hybrid DFT (HSE06) run on tetragonal HfWNbC₃ (I4mm) finished: calculated E_g = 0.00 eV
evGW0@PBEsol run on monoclinic C₂H₃AgClN (P2₁/m), at 6 GPa finished: calculated E_g = 4.98 eV
M08-SO run on cubic NbCoSi (F4̄3m) finished: calculated E_g = 3.67 eV
PBEsol+SOC run on BaCuZn2 (R3m) finished: calculated E_g = 0.00 eV
DFT (PBEsol) run on ZnSe (P63/mmc) finished: calculated E_g = 0.00 eV [measured: ZnSe (phase not stated): band gap 2.82 eV (direct (Γ), extrapolated to 0 K)]
OFR2 run on cubic MgYPdRh (F4̄3m), on the lattice of MgYPdAu finished: calculated E_g = 0.00 eV
DFT (PBEsol) run on tetragonal SnSi₂ (I4₁/amd), on the lattice of GeSi2 finished: calculated E_g = 0.00 eV
MN15-L run on cubic NiAg₃ (Pm3̄m) finished: calculated E_g = 0.00 eV
hybrid DFT (HSE06) run on tetragonal Ba₂Sc₂O₅ (P4/mmm) finished: calculated E_g = 2.98 eV
hybrid DFT (HSE06) run on orthorhombic AgCuGa₂ (Pmm2) finished: calculated E_g = 0.00 eV
DFT (PBEsol) run on orthorhombic HfSnO₄ (Cmmm), +1% biaxial strain in the (001) plane finished: calculated E_g = 2.21 eV
DD-RSH-CAM run on cubic Na₄Cl₃Br (Pm3̄m) finished: calculated E_g = 8.39 eV
hybrid DFT (HSE06) run on TiNiCuAl (F-43m), at 8 GPa finished: calculated E_g = 0.00 eV
DFT (r2SCAN) run on Rb2Cu2SSe (Amm2) finished: calculated E_g = 1.79 eV
hybrid DFT (HSE06) run on BaSrPtBr (P21/m) finished: calculated E_g = 0.00 eV
DFT (PBEsol) run on monoclinic Mo₃WO₁₂ (Cm), -1.2% biaxial strain in the (001) plane finished: calculated E_g = 0.85 eV
DFT (PBEsol) run on Zn2Si (R-3m) finished: calculated E_g = 0.00 eV
rMS-RPBEl run on cubic Si₄GeC₃ (P4̄3m), +0.8% biaxial strain in the (001) plane finished: calculated E_g = 0.00 eV
hybrid DFT (HSE06) run on L21 MnNi₂Ga finished: calculated E_g = 0.00 eV [measured: MnNi2Ga (phase not stated): band gap 0 eV (metallic, no gap)]
rSCAN run on rutile titanium dioxide (P4₂/mnm) finished: calculated E_g = 2.34 eV [measured: band gap 3.03 eV (rutile, bulk)]
HSE12s run on Nb4AsP3 (C2), -1.5% biaxial strain in the (001) plane finished: calculated E_g = 0.00 eV
hybrid DFT (HSE06) run on rhombohedral Rb₃K₃TeS₂Se₃ (R3), +1.5% uniaxial strain along [1-100], other dimensions held finished: calculated E_g = 1.80 eV
HSE12s run on cubic Sc₃AlN₄ (Pm3̄m), +4.5% biaxial strain in the (001) plane finished: calculated E_g = 1.58 eV
GW (G0W0 from r²SCAN) run on K4PtP2S8 (P-1) finished: calculated E_g = 4.02 eV
DFT (PBEsol) run on D019 Ni₃In, +3% biaxial strain in the (11-20) plane finished: calculated E_g = 0.00 eV [measured: unstrained Ni3In (P63/mmc): band gap 0 eV (a metal, no gap)]
DFT (PBEsol) run on Cr3Si-type Ti₃Pt, +3% shear strain between [001] and [110] finished: calculated E_g = 0.00 eV [measured: unstrained Ti3Pt (A15, Pm-3n): band gap 0 eV (a metal, no gap)]
DFT (PBEsol) run on orthorhombic SiSn (Fmmm), +1.6% biaxial strain in the (010) plane, other dimensions held finished: calculated E_g = 0.00 eV
PBEsol+D3(BJ) run on tetragonal SrAgAl₆ (P4/mmm) finished: calculated E_g = 0.00 eV
hybrid DFT (HSE06) run on HfIr3 (Pm-3m), +0.75% shear strain between [001] and [110] finished: calculated E_g = 0.00 eV
PBEsol+DMFT run on tetragonal CaRhSn₅ (P4/mmm) finished: calculated E_g = 0.00 eV
hybrid DFT (HSE06) run on cubic perovskite cesium calcium chloride (Pm3̄m) finished: calculated E_g = 6.70 eV
DFT (r2SCAN) run on monoclinic Ga₄Al (C2/m) finished: calculated E_g = 0.00 eV